With GGA-PBE, we obtain for InMnO<sub>3</sub> [P6<sub>3</sub>/mmc, #194] (spin-polarized, FM) an average DOS within approximately ±0.2 eV of the Fermi level of 0.175 states/eV per atom, a spin polarisation near the Fermi level of 4.94 % and a largest local spin magnetic moment μ<sub>spin</sub> of 3.479 μB. In the lab, InMnO3 (P63cm) shows an ordered moment of 3.25 μB (for Mn, at 1.5 K, by neutron diffraction, on a powder).